Formula & Symmetry & Case & Functional & Result & observed \\
\hline
ilmenite-type LN & R$\bar{3}$ & - & PBEsol & lattice constant a 5.193 Å; lattice constant c 14.16 Å; density 4.456 g/cm³; mean distance to the nearest neighbour 1.936 Å; mean distance from Li to its 6 nearest neighbours 2.185 Å & a = 5.212, c = 14.356 Å (powder, Powder X-ray Rietveld refinement); LiNbO3 (R3c): density 4.61 g/cm³ \\
HfZrCN & P4/mmm & - & PBEsol & lattice constant a 3.244 Å; lattice constant c 4.578 Å; density 10.19 g/cm³; mean distance to the nearest neighbour 2.289 Å & - \\
yttrium hexaboride & Pm$\bar{3}$m & external pressure of 2.5 GPa & PBEsol & lattice constant a 4.057 Å; density 3.824 g/cm³; mean distance to the nearest neighbour 1.807 Å; shortest distance from Y to its first shell of neighbours 2.980 Å; longest distance from Y to its first shell of neighbours 2.980 Å; change in volume -1.367 % & YB6 (D2_1 (CaB6 type), Pm-3m) at ambient pressure: a = 4.07 Å; YB6 (cubic, Pm-3m) at ambient pressure: density 3.72 g/cm³ (theoretical density) \\
magnesium plumbide & Fm$\bar{3}$m & - & PBEsol & lattice constant a 6.828 Å; density 5.338 g/cm³; mean distance to the nearest neighbour 2.957 Å & a = 6.836 Å (antifluorite, 298 K), density 5.1 g/cm³ (antifluorite) \\
NiAs-type PtSn & P6$_{3}$/mmc & external pressure of 2 GPa & PBEsol & lattice constant a 4.104 Å; lattice constant c 5.425 Å; density 13.17 g/cm³; mean distance to the nearest neighbour 2.721 Å; shortest distance from Pt to its first shell of neighbours 2.712 Å; longest distance from Pt to its first shell of neighbours 2.730 Å & PtSn (niggliite, P63/mmc) at ambient pressure: a = 4.1, c = 5.432 Å; PtSn (niggliite, nickeline group, P63/mmc) at ambient pressure: density 13.18 g/cm³ \\
InGaNSb & R3m & - & PBEsol & lattice constant a 3.877 Å; lattice constant c 19.73 Å; density 6.213 g/cm³; mean distance to the nearest neighbour 2.181 Å & - \\
ordered Mg$_{0.5}$Zn$_{0.5}$Se & P3m1 & -1% biaxial strain parallel to (0001) & PBEsol & lattice constant a 4.040 Å; lattice constant c 6.759 Å; density 4.304 g/cm³; mean distance to the nearest neighbour 2.464 Å; shortest distance from Mg to its first shell of neighbours 2.517 Å; longest distance from Mg to its first shell of neighbours 2.578 Å & - \\
BaCd2As2 & C2/m & - & PBEsol & lattice constant a 7.801 Å; lattice constant b 4.511 Å; lattice constant c 7.619 Å; density 6.343 g/cm³; mean distance to the nearest neighbour 2.839 Å; mean distance from Ba to its 6 nearest neighbours 3.277 Å & - \\